With SCAN, we obtain for rhombohedral CoNiSi4 in #166 a computed band gap E_g of 0.0 eV. Calculations on rhombohedral Sn4S7Te in #160 (+2% biaxial (0001) strain at constant perpendicular cell length) with DFT-HSE06 yield a computed band gap E_g of 1.0 eV. Calculations on rhombohedral Zr2CN in #166 (uniaxially strained by -1.5% along [11-20]) with DFT (LDA) yield a computed band gap E_g of 0.0 eV. Calculations on triclinic YLaSiGeO7 in #1 (+1.2% biaxial strain parallel to (010)) with DFT-HSE06 yield a computed band gap E_g of 6.1 eV. Measurements on WMoS2Se2 (alloy, P63/mmc) find an optical gap of 1.74 eV (nanostructure, UV-Vis absorbance). With GW (G0W0@PBE), we obtain for WMoS2Se2 in P-6m2 (-1.5% biaxial strain in the (0001) plane) a computed band gap E_g of 1.3 eV. With DFT-PBEsol, we obtain for monoclinic Sn2GeSi3N8 in #6 a computed band gap E_g of 1.9 eV. With DFT-PBE, we obtain for BaZnO2 in P3121 (+1.5% biaxial strain in the (0001) plane, other dimensions held) a computed band gap E_g of 2.2 eV. With HSE06@PBE, we obtain for cubic cesium lead bromide (CsPbBr3) in #221 (in the unit cell of CsPbI3) a computed band gap E_g of 2.7 eV. When Cu2MnGeS4 (Pmn21) is measured, the optical gap is 2.21 eV (from a fit that takes the gap as direct, at an unstated temperature, by diffuse reflectance, on a powder). Calculations on wurtzite-stannite Cu2MnGeS4 with TASK yield a computed band gap E_g of 1.0 eV. With PW91, we obtain for orthorhombic HfNbSi2 in #47 a computed band gap E_g of 0.0 eV. Calculations on CaSnS2 in R-3m with DFT-PBE yield a computed band gap E_g of 1.3 eV. Experiment gives SnO (P4/nmm) a band gap of 0.7 eV (indirect, optical absorption). Calculations on tetragonal tin monoxide with DFT (LDA) yield a computed band gap E_g of 0.2 eV. With HSE06@PBE, we obtain for a two-dimensional (2D) nanosheet of BiSb3Se4Te2 a computed band gap E_g of 1.3 eV. With DFT-PBE, we obtain for tetragonal HfZr2TiO8 in #82 a computed band gap E_g of 3.4 eV. Calculations on tetragonal TaW3Si8 in #139 (uniaxially strained by +3% along [001]) with DFT-r2SCAN yield a computed band gap E_g of 0.0 eV. Calculations on monoclinic Cd3Zn2Se4Te in #8 with HSE06@PBE yield a computed band gap E_g of 1.4 eV. With B3LYP, we obtain for shandite (Ni3Pb2S2) a computed band gap E_g of 0.0 eV. With DFT (LDA), we obtain for trigonal Si2GeSn in #156 (uniaxially strained by -0.8% along [11-20]) a computed band gap E_g of 0.0 eV. Calculations on a sheet of GeSe with DFT-HSE06 yield a computed band gap E_g of 1.3 eV. With DFT-PBE, we obtain for monoclinic SnSiO4 in #4 a computed band gap E_g of 3.2 eV. Calculations on rhombohedral BiGaO3 in #167 with r2SCAN+D3(BJ) yield a computed band gap E_g of 2.8 eV. With DFT-PBE, we obtain for monoclinic Sr2HfSnO6 in #12 (-1% biaxial strain parallel to (001)) a computed band gap E_g of 4.0 eV. Calculations on γ-Ge3N4 in Fd-3m (-1% biaxial strain in the (111) plane) with HSE06@PBE yield a computed band gap E_g of 3.4 eV. With DFT (LDA), we obtain for 1T-tantalum disulfide (uniaxially strained by +1% along [1-100]) a computed band gap E_g of 0.0 eV.